hcp Mg: theory against experiment

Lattice constant c. Calculations give 5.144 Å with DFT-PBEsol, 5.164 Å with DFT-PBE, 5.001 Å with HSE06+D3, 5.247 Å with RPBE, 5.13 Å with PBE0, 5.087 Å with r2SCANh, 5.113 Å with DFT-HSE06, 5.141 Å with DFT-r2SCAN, 5.231 Å with BLYP, 5.15 Å with OFR2, 5.228 Å with vdW-DF-cx, 5.232 Å with BEEF-vdW, 5.087 Å with DFT (LDA) and 5.223 Å with optB88-vdW. Experiment gives 5.21 Å (cph), 5.202 Å (hexagonal), 5.211 Å (hP2, 298 K) and 5.209 Å (hcp, 300 K).

Electron-phonon coupling. Calculations give 0.23 with linear response in r2SCAN, 0.239 with DFT-PBEsol and 0.23 with DFT-r2SCAN. Measurements give 0.29 (hcp, tunnelling, proximity tunnel effect), 0.35 and 0.28 (point-contact (transport-like) lambda, free-electron model, point-contact spectroscopy).

Transverse speed of sound. Calculations give 3.171 km/s with BLYP, 3.291 km/s with DFT-PBE, 3.303 km/s with PET-OMAD-S (machine-learned potential), 3.347 km/s with DFT (LDA), 3.409 km/s with PET-MAD-S 1.6 (machine-learned potential), 3.413 km/s with revPBE, 3.325 km/s with PET-OMat-S (machine-learned potential), 2.971 km/s with EAM (force field), 3.295 km/s with MEAM (force field), 3.256 km/s with MACE-MPA-0 (machine-learned potential), 3.55 km/s with DFT-r2SCAN, 3.351 km/s with DFT-PBEsol and 3.297 km/s with vdW-DF2. Experiment gives 3.05 km/s (drawn, annealed) and 3.1 km/s (293 K).

Shear modulus. Calculations give 18.2 GPa with BEEF-vdW, 20.9 GPa with DFT (LDA), 19.02 GPa with DFT-PBE, 18.3 GPa with rVV10, 20.8 GPa with DFT-HSE06, 25.1 GPa with LAK, 20.06 GPa with DFT-PBEsol, 22.3 GPa with DFT-r2SCAN, 17.3 GPa with vdW-DF3-opt2, 18.91 GPa with MEAM (force field), 21.4 GPa with PBE+D3, 23.7 GPa with revPBE+D3, 25 GPa with PBE0 and 17.7 GPa with RPBE. Measurements give 17.3 GPa (hcp, polycrystal), 17.2 GPa (hcp) and 17 GPa (approximate engineering value).

Young's modulus. Calculations give 57 GPa with OFR2, 53.37 GPa with DFT (LDA), 48.47 GPa with MACE-MPA-0 (machine-learned potential), 44.3 GPa with rev-vdW-DF2, 51.17 GPa with DFT-PBEsol, 46.4 GPa with vdW-DF-cx, 52.27 GPa with PET-MAD-S 1.6 (machine-learned potential), 56.3 GPa with DFT-r2SCAN, 52.7 GPa with DFT-HSE06, 48.56 GPa with DFT-PBE, 45.4 GPa with RPBE, 61.7 GPa with PBE0, 46.6 GPa with BEEF-vdW and 49.76 GPa with PET-OMAD-S (machine-learned potential). Measurements give 45 GPa (hcp, 298 K), 44.7 GPa (hexagonal, 298 K) and 44 GPa (hcp).

Band gap. Calculations give 0.00 eV with r2SCAN+rVV10, 0.00 eV with PBE+D3(BJ), 0.00 eV with PBE+D2, 0.00 eV with r2SCAN+D3(BJ), 0.00 eV with AM05, 0.00 eV with WC, 0.00 eV with DFT-HSE06, 0.00 eV with RPBE+D3, 0.00 eV with DFT-PBEsol, 0.00 eV with DFT-PBE, 0.00 eV with MS-B86bl, 0.00 eV with DFT-r2SCAN, 0.00 eV with DFT (LDA) and 0.00 eV with PBE+SOC. Experiment gives 0 eV (a metal, no gap).